formula  symmetry  system  functional  remark  result  measured
In2Ga3P4As  Cm  -1% uniaxial strain along [100]  HSE06 hybrid DFT  -  longest distance from Ga to its first shell of neighbours 2.444 Å; mean transverse strain 0.212 %  -
monoclinic hafnium cobalt germanide (Hf₂CoGe₂)  C2/m, #12  at 15 GPa  PET-OMat-S (machine-learned potential)  -  volume 15.2 Å³/atom  -
scheelite-type ScVO₄  I4₁/a, #88  -0.5% biaxial strain parallel to (001)  r2SCAN meta-GGA  -  volume 10.4 Å³/atom  unstrained ScVO4 (I41/amd): volume = 11.72 Å³/atom (diffraction)
monoclinic titanium cobalt sulfide (Ti₄CoS₈)  C2/m, #12  -  DFT (PBEsol)  -  volume 16.1 Å³/atom  -
CrCdO6I  P-31m  -  MS-B86bl  doubtful  density of states within about 0.4 eV of the Fermi level 0.418 states/eV per atom; spin polarisation near the Fermi level 64.75 %  -
trigonal Pt2 S2 Se4 Sn1  P-3m1, #164  -  r2SCAN+D3(BJ)  -  density 7.455 g/cm³; mean distance to the nearest neighbour 2.532 Å; lattice constant a 3.703 Å; lattice constant c 16.68 Å; mean distance from the Sn site to its 6 nearest neighbours 2.584 Å  -
trigonal C1 Se2  P-3m1, #164  -  DFT-LDA  -  volume 15.7 Å³/atom  -
RaMnTeO6  P312  at 6 GPa  DFT (PBEsol)  -  hole mass (harmonic mean over directions) 2.811 m_e; largest spin moment on one atom 2.649 μB; magnetocrystalline anisotropy (positive for an easy axis) -0.010 meV/atom; magnetocrystalline anisotropy per volume (positive for an easy axis) -0.117 MJ/m³; orbital moment of the most magnetic element -0.025 μB  -